Simulation summary

PBEsol gives KFrCl2 in R-3m, #166 a calculated minimum vertical band gap of 4.509 eV.

PET-OMAD-S (machine-learned potential) predicts that Mg3ZnSeTe3 in Cm (-1.5% biaxial strain in the (100) plane) has an energy difference ΔE with respect to the unstrained lattice of 3.023 meV atom⁻¹ and an average in-plane stress (σxx + σyy)/2 (tensile > 0) of -1.103 GPa.

PBEsol predicts that Ag2POF5 in Imm2, #44 (remark: doubtful) has a lattice parameter along the a axis of 6.015 angstrom and a lattice parameter c of 6.245 angstrom.

r2SCAN gives MgB2C2 in Pnnm, #58 a heat of formation of -0.3 eV/atom.

r2SCAN gives MgZn3O4 in Cmmm (-3.6% uniaxial strain along [100]) a cell volume per atom of 10 Å^3/atom.

WC gives MoSi2C3 in I-4m2, #119 a calculated E_gap of 0.0 eV.

PBEsol predicts that AuBa2N in R-3m, #166 has a heat of formation of -0.5 eV/atom.

PBEsol gives SnHfSr2O6 in C2/m, #12 a K0 of 161 GPa.

PET-OMAD-S (machine-learned potential) predicts that InCaP in P3m1, #156 has a C44 of 17.85 GPa, a VRH Poisson's ratio of 0.263, a vL (polycrystal) of 4.092 km/s, a shear sound speed (polycrystalline) of 2.321 km/s and a Debye characteristic temperature from elastic data of 262.4 K.

r2SCAN predicts that AuMoZr2 in Fm-3m, #225 (biaxial ε∥ = +2%, (001) plane) has a density of states within about 0.2 eV of the Fermi energy of 0.793 states/eV per atom, an average Fermi velocity of 4.024 10⁵ m/s, an energy difference ΔE with respect to the unstrained lattice of 8.553 meV atom⁻¹ and an average in-plane stress (σxx + σyy)/2 (tensile > 0) of 3.749 GPa.

r²SCAN+SOC predicts that MgAg2Zn in P4/mmm has a cell volume per atom of 17 Å^3/atom. Experimentally, MgAg2Zn (Fm-3m) has a volume of 16.78 Å³/atom (diffraction).

PET-OMAD-S (machine-learned potential) gives Nb4Ta3 in I4/mmm, #139 a lowest zone-center optical phonon frequency (negative if imaginary) of 37.57 1/cm.

PBEsol gives Rb2ThSnS4 in P2/m a K0 of 40 GPa.

HSE06 gives Al2GaSb3 in P3m1, #156 a calculated E_gap of 1.3 eV.

PBEsol predicts that FrKI2 in R-3m has a cell volume per atom of 50 Å^3/atom.

HSE06 gives KScS2 in R-3m, #166 a heat of formation of -1.9 eV/atom.